tetragonal CaTiO3, uniaxially strained by +1.5% along [110] by DFT (r2SCAN) -> elastic strain energy 2.230 meV/atom, uniaxial normal stress (compression negative) 4.184 GPa
Sr2PtAg in R3m by DFT (r2SCAN) -> ΔHf -0.49 eV per atom
HfSnS2Se2 in P-3m1 by DFT-LDA (remark: doubtful: it includes the strain energy of another functional's geometry) -> ΔHf -0.95 eV per atom
LiVTe2 in P63/mmc by PET-MAD-S 1.6 (machine-learned potential) -> C44 31.74 GPa, Poisson's ratio from the Hill-averaged bulk and shear moduli 0.208, vL (polycrystal) 4.034 km/s, transverse sound velocity vt of the polycrystalline aggregate 2.450 km/s, elastic-constant Debye temperature TD 290.0 K
ordered PbMo0.5W0.5O4 in I-4 by WC -> calculated VBM–CBM gap 2.95 eV
MgCd2Cl6 in C2/m, with the lattice vectors of MgZn2Cl6 by evGW0@r2SCAN -> calculated direct gap Eg,dir 6.683 eV
CaLaPd2As2 in P-3m1 by PET-OMat-S (machine-learned potential) -> C44 26.60 GPa, Poisson's ratio from the Hill-averaged bulk and shear moduli 0.340, vL (polycrystal) 4.063 km/s, transverse sound velocity vt of the polycrystalline aggregate 2.001 km/s, elastic-constant Debye temperature TD 237.7 K
InB3N4 in R3m by r2SCAN+rVV10 -> calculated direct gap Eg,dir 0.245 eV
LaCr12 in I4/mmm by PET-OMat-S (machine-learned potential) -> ΔHf 0.26 eV per atom
MoRuCo in Amm2, +1% (001) biaxial strain, out-of-plane dimension fixed by MGGAC -> near-Fermi-level density of states (DOS, window half-width ≈ 0.2 eV) 0.942 states/eV per atom
AgSnGaF6 in P3, +1.5% biaxial strain in the (0001) plane, other dimensions held by r2SCAN+rVV10 -> elastic strain energy 1.496 meV/atom, average in-plane stress (σxx + σyy)/2 (tensile > 0) 1.917 GPa
TaIr3Al2 in P4/mmm by hybrid DFT (HSE06) -> average volume per atom 14.1 Å³/atom
ordered Mg0.5Zn0.5O in C2/m, at 16 GPa by rigid-ion Morse (force field) -> average volume per atom 8.6 Å³/atom
FeNi5As in P4/mmm, at 2.5 GPa by hybrid DFT (HSE06) -> net magnetization 0.74 μB/atom
Pt5Al3 in Cmmm by DFT (PBEsol) -> ΔHf -0.92 eV per atom [measured: Pt5Al3 (Pbam): formation enthalpy -704 kJ/mol (quoted from the de Boer and Pretorius compilations)]
Bi2YS4Cl in C2/m, with the lattice vectors of Bi2InS4Cl by vdW-DF3-opt1 -> harmonic average of the effective mass of holes over crystal directions 0.672 m0
CaGa2Se2Te2 in Cccm by DFT (PBEsol) -> bulk modulus K 34 GPa
TaRh2 in Cmmm by SevenNet-0 (machine-learned potential) -> average volume per atom 15.4 Å³/atom
Ba3Ga2Ge2 in Immm, -1.2% (001) biaxial strain by DFT (r2SCAN) -> near-Fermi-level density of states (DOS, window half-width ≈ 0.2 eV) 0.356 states/eV per atom, elastic strain energy 2.543 meV/atom, average in-plane stress (σxx + σyy)/2 (tensile > 0) -1.004 GPa
In4Al3N7 in R3m by DFT (PBEsol) -> electron effective mass m* 0.17 m0
AlGa in R-3m, -1% biaxial strain in the (0001) plane by DFT (r2SCAN) (remark: doubtful: the k-mesh, or the interpolation on it, may be too coarse) -> average volume per atom 16.3 Å³/atom
Cd3MnS3Se in Amm2 by PBEsol+DMFT -> maximum PM-phase persistent d-shell moment 4.788 μB, maximum instantaneous local moment of a d shell 4.811 μB
MnSO4 in Cmcm, strained +3% in shear between [010] and [100] by DFT (r2SCAN) -> electron effective mass m* 1.66 m0
Mn3HgS4 in Pmm2 by PET-OMat-S (machine-learned potential) (remark: not the ground state) -> bulk modulus K 56 GPa